With PBEsol, we obtain for ordered Mo₀.₅W₁.₅Ta [P2/m, #10] (remark: without LO-TO splitting) a highest phonon wavenumber at q = 0 (without LO–TO splitting) of 231 cm⁻¹. With PET-OMat-S (machine-learned potential), we obtain for Bi1 Cl6 Li2 Na1 [R3, #146] (on the lattice of NaLi2BiBr6) (remark: without LO-TO splitting) a highest phonon wavenumber at q = 0 (without LO–TO splitting) of 309 cm⁻¹. With PET-OMat-S (machine-learned potential), we obtain for As1 Bi1 Ga1 In1 [P4̄m2, #115] (on the lattice of InGaAsSb) (remark: without LO-TO splitting) a highest phonon wavenumber at q = 0 (without LO–TO splitting) of 218 cm⁻¹. With r2SCAN, we obtain for As1 Zr2 [I4/mmm, #139] (on the lattice of Ti2As) (remark: without LO-TO splitting) a highest phonon wavenumber at q = 0 (without LO–TO splitting) of 337 cm⁻¹. Calculations on Al2 Ru3 W1 [P4/mmm, #123] (+1% biaxial strain in the (100) plane) with PET-OMat-S (machine-learned potential) (remark: without LO-TO splitting) yield a highest phonon wavenumber at q = 0 (without LO–TO splitting) of 344 cm⁻¹. With PBEsol+D3(BJ)-ATM+SOC, we obtain for Ba1 Mg1 O1 Po1 [P6₃mc, #186] (+3% biaxial strain in the (0001) plane) (remark: without LO-TO splitting) a highest phonon wavenumber at q = 0 (without LO–TO splitting) of 621 cm⁻¹. Calculations on Ba1 Ge3 Pd1 [I4mm, #107] (at 0.5 GPa) with r2SCAN (remark: without LO-TO splitting) yield a highest phonon wavenumber at q = 0 (without LO–TO splitting) of 204 cm⁻¹. With PBEsol, we obtain for Ra1 S2 [C2/c, #15] (remark: without LO-TO splitting) a highest phonon wavenumber at q = 0 (without LO–TO splitting) of 456 cm⁻¹. Experimentally, unstrained SiS2 (bulk chain structure of edge-sharing tetrahedra, Ibam) has a highest zone-centre phonon of 630 cm⁻¹ (Raman). With HSE06+D3, we obtain for orthorhombic SiS₂ (-1.5% uniaxial strain along [100]) (remark: without LO-TO splitting) a highest phonon wavenumber at q = 0 (without LO–TO splitting) of 637 cm⁻¹. Calculations on ordered Cd₀.₃₇₅Hg₀.₂₅Zn₀.₃₇₅S [P3m1, #156] (-1% biaxial strain in the (0001) plane) with PBEsol (remark: without LO-TO splitting) yield a highest phonon wavenumber at q = 0 (without LO–TO splitting) of 337 cm⁻¹. Calculations on MnPbAl2 [I4/mmm] with HSE06 (remark: without LO-TO splitting) yield a highest phonon wavenumber at q = 0 (without LO–TO splitting) of 201 cm⁻¹. Calculations on Ag1 B1 Se2 [C2/m, #12] with r2SCAN (remark: without LO-TO splitting) yield a highest phonon wavenumber at q = 0 (without LO–TO splitting) of 993 cm⁻¹. With LDA, we obtain for Ca2AgSb [Fm-3m] (remark: without LO-TO splitting) a highest phonon wavenumber at q = 0 (without LO–TO splitting) of 185 cm⁻¹. Calculations on Sr1 Zn5 [P6/mmm, #191] (on the lattice of SrPt5) with PBEsol (remark: without LO-TO splitting) yield a highest phonon wavenumber at q = 0 (without LO–TO splitting) of 192 cm⁻¹. With r2SCAN, we obtain for ZnHgTe2 [P3m1] (-1.5% biaxial strain in the (11-20) plane) (remark: without LO-TO splitting) a highest phonon wavenumber at q = 0 (without LO–TO splitting) of 188 cm⁻¹. Calculations on ZnIn3AsTe4 [P1] with PBEsol (remark: without LO-TO splitting) yield a highest phonon wavenumber at q = 0 (without LO–TO splitting) of 221 cm⁻¹.